Computed values

| crystal | space group | case | functional | result | measured |
|---|---|---|---|---|---|
| copper arsenide (Cu₄As) | I4/m, tetragonal | - | r²SCAN | lattice constant a 5.814 Å; lattice constant c 3.699 Å; density 8.740 g/cm³; mean distance to the nearest neighbour 2.543 Å; shortest distance from As to its first shell of neighbours 2.556 Å; longest distance from As to its first shell of neighbours 2.646 Å | - |
| BaClN₃ | P2₁/m, monoclinic | - | HSE | lattice constant a 5.605 Å; lattice constant b 4.531 Å; lattice constant c 7.913 Å; density 3.619 g/cm³; mean distance to the nearest neighbour 1.918 Å; β of the conventional cell 101.3 ° | - |
| Nb-Pt-Al compound Nb₂PtAl₃ | Cmmm, orthorhombic | (001) biaxial strain, ε = +1% | r²SCAN | lattice constant a 3.671 Å; lattice constant b 12.39 Å; lattice constant c 4.231 Å; density 7.972 g/cm³; mean distance to the nearest neighbour 2.734 Å; shortest distance from Pt to its first shell of neighbours 2.709 Å | - |
| Pd-Cu-In-Sn compound Pd₂Cu₂InSn | I4mm, tetragonal | (110) biaxial strain, ε = -0.8% | r²SCAN | lattice constant a 3.795 Å; lattice constant c 13.72 Å; density 9.638 g/cm³; mean distance to the nearest neighbour 2.638 Å; shortest distance from Pd to its first shell of neighbours 2.598 Å; longest distance from Pd to its first shell of neighbours 2.817 Å | - |
| silver copper iodide (AgCu₂I₄) | P4̄2m, tetragonal | (001) biaxial strain, ε = +2.4% | r²SCAN | lattice constant a 6.130 Å; lattice constant c 6.140 Å; density 5.344 g/cm³; mean distance to the nearest neighbour 2.633 Å; shortest distance from Ag to its first shell of neighbours 2.795 Å; longest distance from Ag to its first shell of neighbours 2.795 Å | - |
| potassium yttrium ruthenium hydride (KYRuH₆) | F4̄3m, cubic | - | r²SCAN | lattice constant a 7.285 Å; density 4.039 g/cm³; mean distance to the nearest neighbour 1.902 Å | - |
| W-Mo-Ir-Co compound WMoIrCo | Pmmm, orthorhombic | (001) biaxial strain, ε = +2.4% | r²SCAN | lattice constant a 3.888 Å; lattice constant b 3.897 Å; lattice constant c 3.765 Å; density 15.46 g/cm³; mean distance to the nearest neighbour 2.706 Å; shortest distance from Co to its first shell of neighbours 2.706 Å | - |
| delafossite AgAlO2 | R-3m | at 1.5 GPa | r²SCAN | lattice constant a 2.870 Å; lattice constant c 18.34 Å; density 6.352 g/cm³; mean distance to the nearest neighbour 1.960 Å; shortest distance from Al to its first shell of neighbours 1.912 Å; longest distance from Al to its first shell of neighbours 1.912 Å | AgAlO2 (3-layer polytype, R-3m) at ambient pressure: a = 2.887, c = 18.316 Å (powder XRD) |